Calculations on RbCu2TaSe4 (space group Ama2) with r²SCAN+rVV10 yield a K0 of 26 GPa. With hybrid DFT (HSE06), we obtain for NaSbSe2 (space group C2/c) a calculated electronic band gap of 0.84 eV. Experimentally, NaSbSe2 (Fm-3m) has a band gap of 1.3 eV (298 K, approximate). With DFT (r2SCAN), we obtain for double perovskite strontium aluminum niobate a volume per atom of 11.8 Å^3/atom. Calculations on Ba2SbCl (space group R-3m) with r²SCAN+rVV10 (remark: without LO-TO splitting) yield an ω_max(Γ) of 126 cm⁻¹. Calculations on Cs3BiF6 (space group Fm-3m) with DFT (r2SCAN) yield an E_form of -2.79 eV/atom. Calculations on YbNiH3 (space group Pm-3m) with DFT (r2SCAN) yield a calculated electronic band gap of 0.00 eV. Calculations on CoNi (space group R-3m) with DFT (r2SCAN) yield a volume per atom of 10.6 Å^3/atom. With DFT (r2SCAN), we obtain for full-Heusler Fe2NbAl (space group Fm-3m) a crystallographic density Dx of 7.58 g/cm^3, an energy above the lowest-energy combination of other phases of 17 meV per atom and an atomization energy per atom of 5.06 eV/atom. With hybrid DFT (HSE06), we obtain for cubic RbPbI3 (space group Pm-3m) a calculated minimum direct band gap of 1.75 eV. With hybrid DFT (HSE06), we obtain for potassium zirconium fluoride (K2ZrF6) (space group C2/c) a calculated minimum direct band gap of 8.04 eV. With DFT (r2SCAN), we obtain for LaAgCdP2 (space group P3m1) a crystallographic density Dx of 6.21 g/cm^3, an energy above the lowest-energy combination of other phases of -22 meV per atom and an atomization energy per atom of 3.77 eV/atom. Calculations on SrZnIn3 (space group I4mm) with DFT (r2SCAN) yield an E_form of -0.42 eV/atom. With DFT (r2SCAN), we obtain for A15 Cr3Ge a calculated electronic band gap of 0.00 eV. When Cr3Ge (Pm-3n) is measured, the band gap is 0 eV (A15, a metal, no gap). Calculations on Tl2HgSnSe4 (space group I-42m) with hybrid DFT (HSE06) yield a calculated electronic band gap of 1.13 eV. When Tl2HgSnSe4 (I-42m) is measured, the band gap is 1.26 eV. Calculations on yttrium oxide iodide (YOI) (space group P4/nmm) with r²SCAN+D4 yield a volume per atom of 23.9 Å^3/atom. Calculations on wurtz-stannite Cu2MgSiS4 with AMSET (r²SCAN's bands fitted to HSE06's, with spin-orbit coupling) yield an AMSET carrier mobility at a p-type doping level of 10¹⁹ cm⁻³ and T = 300 K of 21 cm2/V·s, an inverse hole lifetime due to polar phonons in the impurity-free crystal at 300 K of 40.3 per ps and a POP share of the total hole scattering rate at 300 K (pure crystal) of 91 %. With DFT (r2SCAN), we obtain for delta′-LiAl3 a crystallographic density Dx of 2.28 g/cm^3, an energy above the lowest-energy combination of other phases of 13 meV per atom, an atomization energy per atom of 3.17 eV/atom and a DOS at EF of 0.30 per eV per atom. Calculations on Ca2SbH2 (space group I4/mmm) with DFT (r2SCAN) yield a volume per atom of 18.9 Å^3/atom. Calculations on CaNiH3 (space group Pm-3m) with DFT (r2SCAN) yield a volume per atom of 8.6 Å^3/atom. Experimentally, CaNiH3 (Pm-3m) has a volume of 8.96 Å³/atom (diffraction). Calculations on KSc2F7 (space group Cmmm) with DFT (r2SCAN) yield a volume per atom of 14.0 Å^3/atom. With DFT (r2SCAN), we obtain for LiNiH3 (space group Pm-3m) a crystallographic density Dx of 3.41 g/cm^3, an energy above the lowest-energy combination of other phases of -21 meV per atom, an atomization energy per atom of 2.93 eV/atom and a DOS at EF of 0.14 per eV per atom. With DFT (PBE), we obtain for La3In (space group P63/mmc) a crystallographic density Dx of 6.70 g/cm^3, an energy above the lowest-energy combination of other phases of 10 meV per atom, an atomization energy per atom of 4.05 eV/atom and a DOS at EF of 1.61 per eV per atom. With r²SCAN+rVV10, we obtain for KZnSb (space group P63/mmc) a modulus of rigidity (G) of 22 GPa and a Young modulus of 54 GPa. With DFT (r2SCAN), we obtain for YCuZnP2 (space group P3m1) an E_form of -0.91 eV/atom.